{"compound": "SnGeO4", "space_group": "I-4m2", "method": "r²SCAN", "a-axis lattice constant [Å]": 3.863, "lattice parameter c [Å]": 9.686, "density [g cm⁻³]": 5.866, "mean distance to the closest neighbouring atom [Å]": 1.920, "shortest interatomic distance [Å]": 1.864}
{"compound": "rock-salt ScN", "space_group": "Fm-3m", "lab value": "a = 4.505 Å (NaCl type), density = 4.21 g/cm³ (B1)", "method": "GGA-PBEsol", "a-axis lattice constant [Å]": 4.465, "density [g cm⁻³]": 4.399, "mean distance to the closest neighbouring atom [Å]": 2.233, "shortest interatomic distance [Å]": 2.233}
{"compound": "chalcopyrite silver gallium selenide", "space_group": "I-42d", "system": "substitutional cadmium impurity at the silver site, 25% Cd", "method": "GGA-PBE", "a-axis lattice constant [Å]": 6.059, "lattice parameter c [Å]": 11.62, "avg. dopant–NN distance (4 neighbors) [Å]": 2.706, "volumetric strain based on volume per atom [%]": 3.160}
{"compound": "Sn2W", "space_group": "P6222", "method": "r²SCAN", "a-axis lattice constant [Å]": 5.201, "lattice parameter c [Å]": 7.484, "density [g cm⁻³]": 11.97, "mean distance to the closest neighbouring atom [Å]": 2.907, "shortest interatomic distance [Å]": 2.907}
{"compound": "zinc sulfide (ZnS)", "space_group": "I-4m2", "system": "substitutional phosphorus impurity at the sulfur site, under -1% of biaxial strain in the (001) plane, 25% P", "method": "GGA-PBEsol", "a-axis lattice constant [Å]": 3.751, "lattice parameter c [Å]": 5.469, "avg. dopant–NN distance (4 neighbors) [Å]": 2.299, "volumetric strain based on volume per atom [%]": 0.849}
{"compound": "Zr3Ge3N8", "space_group": "R-3m", "method": "GGA-PBEsol", "a-axis lattice constant [Å]": 6.084, "lattice parameter c [Å]": 15.47}
{"compound": "Cd6MgSeTe6", "space_group": "Cm", "method": "GGA-PBE", "a-axis lattice constant [Å]": 20.12, "unit-cell edge length b [Å]": 4.633, "lattice parameter c [Å]": 11.33, "angle between the a and c axes of the conventional cell [°]": 111.9}
{"compound": "monoclinic hafnium oxide", "space_group": "P21/c", "system": "substitutional fluorine impurity at the oxygen site (4-fold site), 6.25% F", "method": "GGA-PBEsol", "a-axis lattice constant [Å]": 5.104, "unit-cell edge length b [Å]": 5.156, "lattice parameter c [Å]": 5.291, "avg. dopant–NN distance (4 neighbors) [Å]": 2.274, "volumetric strain based on volume per atom [%]": 1.068}
{"compound": "IrTiO4", "space_group": "I-4m2", "method": "GGA-PBE", "a-axis lattice constant [Å]": 3.864, "lattice parameter c [Å]": 9.876}
{"compound": "SnS2", "space_group": "I41/amd", "system": "Se substituting for S, 1 in 16", "method": "GGA-PBEsol", "a-axis lattice constant [Å]": 7.348, "lattice parameter c [Å]": 10.38, "avg. dopant–NN distance (3 neighbors) [Å]": 2.688, "volumetric strain based on volume per atom [%]": 0.907}
{"compound": "Nb2ZrN3", "space_group": "Amm2", "method": "r²SCAN", "a-axis lattice constant [Å]": 2.884, "unit-cell edge length b [Å]": 3.006, "lattice parameter c [Å]": 15.66, "density [g cm⁻³]": 7.803, "mean distance to the closest neighbouring atom [Å]": 2.238, "average bond length from Zr to its 6 closest atoms [Å]": 2.291}
{"compound": "NaCl-type barium sulfide", "lab value": "a = 6.39 Å (rock salt)", "method": "GGA-PBE", "a-axis lattice constant [Å]": 6.426}
{"compound": "hexagonal zinc telluride", "space_group": "P63mc", "lab value": "a = 4.31, c = 7.09 Å (wurtzite, 298 K)", "method": "GGA-PBEsol", "a-axis lattice constant [Å]": 4.283, "lattice parameter c [Å]": 7.045}
{"compound": "Al2PAs", "space_group": "P-4m2", "method": "GGA-PBEsol", "a-axis lattice constant [Å]": 3.941, "lattice parameter c [Å]": 5.575, "density [g cm⁻³]": 3.065, "mean distance to the closest neighbouring atom [Å]": 2.400, "average bond length from Al to its 4 closest atoms [Å]": 2.414}
{"compound": "BiSbTe3", "space_group": "Immm", "method": "GGA-PBE", "a-axis lattice constant [Å]": 4.557, "unit-cell edge length b [Å]": 6.431, "lattice parameter c [Å]": 22.63}
{"compound": "Nb2CN", "space_group": "Pm", "system": "O substituting for C (site 1 of 3), 1 in 6", "method": "GGA-PBEsol", "a-axis lattice constant [Å]": 4.433, "unit-cell edge length b [Å]": 4.400, "lattice parameter c [Å]": 7.023, "avg. dopant–NN distance (6 neighbors) [Å]": 2.344, "volumetric strain based on volume per atom [%]": 0.456}
{"compound": "ThSbSe", "space_group": "P4/nmm", "method": "r²SCAN", "a-axis lattice constant [Å]": 4.289, "lattice parameter c [Å]": 8.788}
{"compound": "SnSi2Ge3", "space_group": "P3m1", "system": "Sb substituting for Ge (next to 3 Si and 1 Sn), 16.7% Sb", "method": "GGA-PBEsol", "a-axis lattice constant [Å]": 4.097, "lattice parameter c [Å]": 10.24, "avg. dopant–NN distance (4 neighbors) [Å]": 2.695, "volumetric strain based on volume per atom [%]": 4.862}
{"compound": "NiAs-type chromium monotelluride", "space_group": "P63/mmc", "system": "substitutional iodine impurity at the tellurium site, 16.7% I", "method": "GGA-PBEsol", "a-axis lattice constant [Å]": 4.079, "lattice parameter c [Å]": 6.041, "avg. dopant–NN distance (6 neighbors) [Å]": 2.865, "volumetric strain based on volume per atom [%]": 3.439}
{"compound": "SnSTe", "space_group": "P3m1", "method": "PBE+D3(BJ)", "a-axis lattice constant [Å]": 3.865, "lattice parameter c [Å]": 12.09, "density [g cm⁻³]": 5.913, "mean distance to the closest neighbouring atom [Å]": 2.739, "mean layer spacing [Å]": 6.044}
{"compound": "PdNi3", "space_group": "Pmmn", "method": "GGA-PBE", "a-axis lattice constant [Å]": 4.211, "unit-cell edge length b [Å]": 5.143, "lattice parameter c [Å]": 4.475, "density [g cm⁻³]": 9.682, "mean distance to the closest neighbouring atom [Å]": 2.508, "shortest interatomic distance [Å]": 2.487}
{"compound": "Sn2PbSi", "space_group": "P21/m", "method": "r²SCAN", "a-axis lattice constant [Å]": 7.860, "unit-cell edge length b [Å]": 4.473, "lattice parameter c [Å]": 7.864}
{"compound": "PtPdTe4", "space_group": "P-3m1", "system": "Br substituting for Te (next to 3 Pt), 1 in 16", "method": "GGA-PBEsol", "a-axis lattice constant [Å]": 4.031, "lattice parameter c [Å]": 10.27, "avg. dopant–NN distance (3 neighbors) [Å]": 2.752, "volumetric strain based on volume per atom [%]": -0.123}
{"compound": "AlBNP", "space_group": "P-6m2", "system": "under +1.5% of biaxial strain in the (0001) plane (on the ordered crystal's own axes)", "method": "PBE+D3(BJ)", "a-axis lattice constant [Å]": 3.208, "lattice parameter c [Å]": 6.447}
{"compound": "Sb4S3Te3", "space_group": "P1", "method": "PBE+D3(BJ)", "a-axis lattice constant [Å]": 4.079, "unit-cell edge length b [Å]": 7.031, "lattice parameter c [Å]": 10.01, "density [g cm⁻³]": 5.753, "mean distance to the closest neighbouring atom [Å]": 2.762, "average bond length from S to its 3 closest atoms [Å]": 2.702}
{"compound": "Al3Sb2As", "space_group": "P3m1", "system": "substitutional germanium impurity at the aluminum site (next to 1 As and 3 Sb), 1 in 12", "method": "GGA-PBE", "a-axis lattice constant [Å]": 4.305, "lattice parameter c [Å]": 10.49, "avg. dopant–NN distance (4 neighbors) [Å]": 2.676, "volumetric strain based on volume per atom [%]": 0.786}
{"compound": "WC-type NbN", "space_group": "P-6m2", "system": "C substituting for N, 1 in 18", "method": "GGA-PBEsol", "a-axis lattice constant [Å]": 2.940, "lattice parameter c [Å]": 2.854, "avg. dopant–NN distance (6 neighbors) [Å]": 2.217, "volumetric strain based on volume per atom [%]": 0.222}
{"compound": "AlIn2N2As", "space_group": "Pm", "method": "GGA-PBEsol", "a-axis lattice constant [Å]": 6.358, "unit-cell edge length b [Å]": 3.542, "lattice parameter c [Å]": 9.031, "angle between the a and c axes of the conventional cell [°]": 93.36}
{"compound": "nevskite (bismuth monoselenide)", "lab value": "a = 4.179, c = 23.028 Å (powder X-ray diffraction)", "method": "PBE+D3(BJ)", "a-axis lattice constant [Å]": 4.215, "lattice parameter c [Å]": 22.65}
{"compound": "rock-salt lithium hydride", "lab value": "a = 4.083 Å (fcc)", "method": "GGA-PBE", "a-axis lattice constant [Å]": 4.021}
{"compound": "AuAsO4", "space_group": "C2/c", "method": "GGA-PBE", "a-axis lattice constant [Å]": 8.077, "unit-cell edge length b [Å]": 6.382, "lattice parameter c [Å]": 7.821}
{"compound": "Ti2SiGe", "space_group": "C2/m", "system": "substitutional indium impurity at the silicon site, 25% In", "method": "r²SCAN", "a-axis lattice constant [Å]": 5.767, "unit-cell edge length b [Å]": 7.675, "lattice parameter c [Å]": 2.881, "avg. dopant–NN distance (12 neighbors) [Å]": 2.867, "volumetric strain based on volume per atom [%]": 3.207}